[DFT (PBE)] La8N4S3Se3 (Pm) (remark: doubtful: it includes the strain energy of another functional's geometry): ΔHf = -1.87 eV/atom
[DFT (LDA)] Cd2Si2As3I3 (Cm): ΔHf = -0.21 eV/atom
[PET-OMAD-S (machine-learned potential)] InGa3AsSb3 (R3m): ΔHf = -0.13 eV/atom
[DFT (PBE)] cadmium manganese telluride CdMnTe2 (R3m) (remark: not the ground state): ΔHf = -0.27 eV/atom
[DFT (PBEsol)] CdZn5S3Se3 (Cm): ΔHf = -0.70 eV/atom
[LAK] L11 NiCu (remark: doubtful: it includes the strain energy of another functional's geometry): ΔHf = 0.12 eV/atom
[PET-OMAD-S (machine-learned potential)] TaVRe (Imma): ΔHf = -0.29 eV/atom
[DFT (LDA)] Ge2Sb2S5 (Cm): ΔHf = -0.43 eV/atom
[DFT (PBEsol)] potassium niobium oxide (KNbO3) (Pm-3m): ΔHf = -2.61 eV/atom [measured: KNbO3 (orthorhombic perovskite, Amm2): formation enthalpy -1336 kJ/mol (powder, 298 K, oxide melt solution calorimetry with thermochemical cycle)]
[DFT (r2SCAN)] Ni3CuSn2 intermetallic (P-6m2): ΔHf = -0.01 eV/atom
[rVV10] PtLi3Sn4 intermetallic (P2/m) (remark: doubtful: it includes the strain energy of another functional's geometry): ΔHf = -0.26 eV/atom
[vdW-DF-cx] thortveitite-type indium disilicate (remark: doubtful: it includes the strain energy of another functional's geometry): ΔHf = -2.36 eV/atom
[DFT (PBE)] Sc2AlSb3 (P-6m2): ΔHf = -0.52 eV/atom
[SevenNet-0 (machine-learned potential)] Ba2OTe (P3m1): ΔHf = -1.90 eV/atom
[PBE+U] strontium manganese oxide SrMn4O8 (R-3m): ΔHf = -2.14 eV/atom
[LAK] w-boron nitride (P63mc): ΔHf = -1.26 eV/atom [measured: formation enthalpy -1.364 eV/atom (powder, 298.15 K, fluorine bomb calorimetry)]